First-principles data

(111)-oriented bcc gold surface, 3.7 Å thick film
functional: LDA
theoretical band gap: 0.0 eV
measured: bulk Au (Fm-3m): band gap = 0 eV (a metal, no gap)